Calculated properties

Q: What does GGA-PBEsol give for ZnB2O4 (Cccm)?
A: The computed energy gap is 3.63 eV.

Task: estimate the r2SCAN meta-GGA result for tetragonal InSc2YN (P4/mmm, no. 123).
Answer: volume 19.3 A^3/atom

Q: What does DFT-LDA give for tetragonal SnGaAgSe4 (I-4, no. 82)?
A: The E_form is -0.36 eV per atom.

Q: What does PET-OMat-S (machine-learned potential) give for CrPdNi4 (F-43m) (remark: not the ground state)?
A: The volume is 12.0 A^3/atom.

Q: What does PET-OMat-S (machine-learned potential) give for LuNi4Al (F-43m)?
A: The lowest optical-branch frequency at the BZ center (negative for an imaginary mode) is 95.91 cm⁻¹.

Q: What does DFT-LDA give for orthorhombic Zn2SnMg2Te5 (Imm2, no. 44)?
A: The volume is 32.4 A^3/atom.

Q: What does PBEsol on HSE06 bands + spin-orbit coupling give for tetragonal ZnCdMg2O4 (P4mm, no. 99) ((001) biaxial strain, ε = -3%)?
A: The directionally averaged electron mobility at 300 K is 119.5 cm²/(V s), the mean mobility of electrons parallel to the strained plane at T = 300 K is 139.2 cm²/(V s) and the out-of-plane electron mobility at 300 K under in-plane strain is 80.28 cm²/(V s).

Q: What does DFT-LDA give for rhombohedral WIn6O12 (R-3, no. 148)?
A: The computed smallest direct gap is 2.133 eV.

Task: estimate the GGA-PBEsol result for monoclinic Mg2Ca2Sr2SbAsP2 (Cm, no. 8).
Answer: electron band mass 0.32 m_e

Task: estimate the r2SCAN meta-GGA result for HfPtSi (Pnma).
Answer: lattice constant a 6.559 Å, b-axis length 3.884 Å, lattice parameter c 7.518 Å, density 13.93 g cm⁻³ and mean nearest-neighbor separation 2.553 Å
When it is measured, a = 6.549, b = 3.883, c = 7.506 Å (powder XRD, on the paper's own axes).

Q: What does SOGGA11 give for TiAl3-type Pt3V (under uniaxial strain of -0.75% in the [110] direction)?
A: The total magnetic moment per atom is 0.00 μ_B/atom.
In experiments on unstrained Pt3V (I4/mmm), the saturation moment per atom is 0.025 μB (4.2 K, high-field magnetization to 150 kOe).

Q: What does r2SCAN meta-GGA give for monoclinic SnLi2GeSe3S (Cm, no. 8) ((100) biaxial strain, ε = -0.8%)?
A: The computed smallest direct gap is 1.982 eV.

Task: estimate the GGA-PBEsol result for MgBe3S2Te2 (Amm2) (remark: doubtful).
Answer: static dielectric constant 9.3

Task: estimate the HSE06 hybrid DFT result for tetragonal GeSi3 (P-4m2, no. 115) (P = 0.5 GPa).
Answer: computed smallest direct gap 1.244 eV

Task: estimate the SevenNet-l3i5 (machine-learned potential) result for tetragonal Ni2PdMoGe2 (P4mm, no. 99).
Answer: bulk modulus B 174 GPa

Q: What does GGA-PBEsol give for trigonal Ru3P2 (P-3m1, no. 164)?
A: The volume is 13.5 A^3/atom.

Q: What does GGA-PBEsol give for orthorhombic GeSnO4 (Pmmm, no. 47)?
A: The lowest optical-branch frequency at the BZ center (negative for an imaginary mode) is 89.79 cm⁻¹, the directionally averaged lattice thermal conductivity κL at 300 K is 14.39 W/mK and the directionally averaged lattice thermal conductivity at 300 K without isotope scattering is 14.78 W/mK.

Q: What does EAM (force field) give for trigonal Al8CuTiW2 (P312, no. 149) (remark: doubtful: it relaxed to a cell whose proportions differ from the given one's by over 8%)?
A: The elastic stiffness c44 is 19.46 GPa, the Poisson's ratio (Hill) is 0.347, the aggregate compressional wave velocity VP is 4.567 km/s, the transverse elastic wave velocity in the polycrystal is 2.212 km/s and the elastic Debye temperature θD is 290.3 K.

Task: estimate the GGA-PBEsol result for cubic Co4NbTa3Si4 (P-43m, no. 215).
Answer: E_form -0.69 eV per atom

Q: What does DFT-LDA give for monoclinic VTa3C2 (Pm, no. 6) (remark: doubtful: it includes the strain energy of another functional's geometry)?
A: The E_form is -0.55 eV per atom.

Q: What does HSEsol give for AgPdCuSn (I-4m2)?
A: The electronic DOS in a window of about ±0.2 eV centered on the Fermi energy is 0.289 states/eV per atom and the mean Fermi velocity ⟨vF⟩ is 11.44 10⁵ m/s.

Q: What does r2SCAN+SOC give for CuPt4 (I4/m) (-0.8% biaxial strain in the (001) plane)?
A: The computed energy gap is 0.00 eV.

Q: What does r2SCAN meta-GGA give for rhombohedral InRbO2 (R3m, no. 160)?
A: The volume is 15.6 A^3/atom.

Task: estimate the HSE06 hybrid DFT result for cubic Ir2Mg (Fd-3m, no. 227) (remark: doubtful: it includes the strain energy of another functional's geometry).
Answer: E_form -0.19 eV per atom